LAK run on orthorhombic Cu₂SbSn (space group Cmmm) (remark: doubtful: it includes the strain energy of another functional's geometry) finished: E_form = 0.41 eV atom⁻¹
r2SCAN+rVV10 run on monoclinic YIrIn (space group C2/m) (remark: doubtful: it includes the strain energy of another functional's geometry) finished: E_form = -0.68 eV atom⁻¹
HSE06 run on tetragonal Sr₄ZnCdSn₄O₂S₁₂ (space group P4̄) finished: E_form = -1.32 eV atom⁻¹
rSCAN run on LiAlW2O8 (space group P-3m1) (remark: doubtful: it includes the strain energy of another functional's geometry) finished: E_form = -2.52 eV atom⁻¹
PBEsol run on tetragonal SrAg₂SnSe₄ (space group I4̄2m) finished: E_form = -0.65 eV atom⁻¹
PBEsol run on tetragonal BiNbO₄ (space group I4₁/amd) (remark: doubtful: two programs disagree under PBEsol) finished: E_form = -2.11 eV atom⁻¹
PBEsol run on tetragonal BaRhIrSn₂ (space group P4/nmm) finished: E_form = -0.53 eV atom⁻¹
SevenNet-0 (machine-learned potential) run on Mn3As (space group Pm-3n) finished: E_form = -0.06 eV atom⁻¹
RPA@r2SCAN run on trigonal Nb₃MoAl₂B₂ (space group P3m1) finished: E_form = -0.43 eV atom⁻¹
PBEsol run on Sr2CuN2O8 (space group C2/m) (remark: doubtful) finished: E_form = -1.23 eV atom⁻¹
r2SCAN run on monoclinic BaTeBr₆ (space group C2/m) finished: E_form = -1.29 eV atom⁻¹
HSE06 run on monoclinic Sn₅Se₅S (space group Cm) (remark: doubtful: it includes the strain energy of another functional's geometry) finished: E_form = -0.35 eV atom⁻¹
MACE-MPA-0 (machine-learned potential) run on Li2Ta2SeS3 (space group P3m1) finished: E_form = -1.20 eV atom⁻¹
SevenNet-0+D3(BJ) (machine-learned potential) run on monoclinic C₅H₄Cl₂OS₂ (space group C2/c) finished: E_form = -0.28 eV atom⁻¹
PBEsol run on tetragonal Hf₄TaN₄ (space group I4/m) finished: E_form = -1.63 eV atom⁻¹
LDA run on trigonal BaMgAg₂P₂O₈ (space group P3̄) (remark: doubtful: it includes the strain energy of another functional's geometry) finished: E_form = -2.39 eV atom⁻¹
vdW-DF2 run on Ni2AuCuIn8 (space group P422) finished: E_form = 0.05 eV atom⁻¹
PBEsol run on tetragonal Au₂AlAsSe₄ (space group I4̄) finished: E_form = -0.11 eV atom⁻¹
vdW-DF3-opt2 run on rhombohedral PbGe₃ (space group R3m) (remark: doubtful: it includes the strain energy of another functional's geometry) finished: E_form = 0.20 eV atom⁻¹
r2SCAN+D3(BJ) run on monoclinic C₇H₃F₂Sb (space group P2₁/m) finished: E_form = -0.15 eV atom⁻¹
r2SCAN run on tetragonal Fe₃InCd₂ (space group P4/mmm) finished: E_form = 0.31 eV atom⁻¹
PET-MAD-S 1.6 (machine-learned potential) run on cubic BiTe (space group F4̄3m) finished: E_form = 0.31 eV atom⁻¹; vs lab value: BiTe (P-3m1): formation enthalpy -34 kJ/mol (298 K, EMF of concentration cells)
rev-vdW-DF2 run on trigonal In₇GaSe₄S₄ (space group P3m1) finished: E_form = -0.53 eV atom⁻¹
rev-vdW-DF2 run on trigonal Ti₂Sn₂S₅Se₃ (space group P3m1) finished: E_form = -0.87 eV atom⁻¹
r2SCAN run on monoclinic MnPtPdNi (space group P2/m) finished: E_form = -0.29 eV atom⁻¹
HSE06 run on trigonal VSn₄S₈Se₂ (space group P3m1) (remark: doubtful: it includes the strain energy of another functional's geometry) finished: E_form = -0.48 eV atom⁻¹
r2SCAN run on HfZr5S6 (space group P-62m) finished: E_form = -1.57 eV atom⁻¹
MACE-MPA-0 (machine-learned potential) run on trigonal ZrV₂SiC₄ (space group P3m1) finished: E_form = -0.04 eV atom⁻¹
MACE-MPA-0 (machine-learned potential) run on orthorhombic Ba₂HgAsBi (space group Cmc2₁) finished: E_form = -0.81 eV atom⁻¹
r2SCAN+D3(BJ) run on orthorhombic Sn₂N₂BrI (space group Pmm2) finished: E_form = -0.26 eV atom⁻¹
LDA run on orthorhombic Ba₂IrCuAl₄ (space group Amm2) (remark: doubtful: it includes the strain energy of another functional's geometry) finished: E_form = -0.44 eV atom⁻¹
SevenNet-0 (machine-learned potential) run on rhombohedral Y₅Ti₃N₈ (space group R3̄m), C2/m-ordered, unlike-pair fraction 50% finished: E_form = -1.59 eV atom⁻¹